Simulation summary

At the DFT (PBEsol) level, SrMg2InAl (I4mm) shows a volume per atom of 26.2 Å³ per atom.
According to DFT (PBEsol), VAgAl2 (P4/mmm) has a volume per atom of 14.9 Å³ per atom.
At the DFT (PBEsol) level, orthorhombic Sn$_3$GeSi$_2$ (Imm2, orthorhombic) shows a volume per atom of 27.4 Å³ per atom.
At the DFT (r2SCAN) level, monoclinic NaCsTeBr$_4$Cl$_2$ (C2, monoclinic) shows a volume per atom of 39.7 Å³ per atom.
At the SCAN+rVV10 level, CaGeS2 (Pm) shows a volume per atom of 22.2 Å³ per atom.
At the DFT (PBEsol) level, triclinic ordered Sr$_{0.5}$Ca$_{0.5}$Sb$_2$ (P-1, triclinic) (-1% biaxial strain in the (001) plane) shows a volume per atom of 28.5 Å³ per atom.
At the vdW-DF3-opt2 level, SrNb2Au2 (I4/mmm) shows a volume per atom of 21.8 Å³ per atom.
At the MACE-MPA-0 (machine-learned potential) level, tetragonal intermetallic Nb$_2$VAu$_2$ (I4/mmm, tetragonal) shows a volume per atom of 17.1 Å³ per atom.
According to GFN1-xTB (tight binding), Ga2Al2P3Sb (R3m) has a volume per atom of 23.0 Å³ per atom.
At the HSE06+D3 level, hexagonal TiClI$_3$ (P6$_3$mc, hexagonal) shows a volume per atom of 44.9 Å³ per atom.
At the DFT (PBEsol) level, Na3As (P63/mmc) shows a volume per atom of 24.5 Å³ per atom. In experiments on it, the volume is 25.17 Å³/atom (diffraction).
According to PET-MAD-S 1.6+D3(BJ) (machine-learned potential), orthorhombic ZnHg$_2$PbTeS$_3$ (Pmm2, orthorhombic) has a volume per atom of 28.1 Å³ per atom.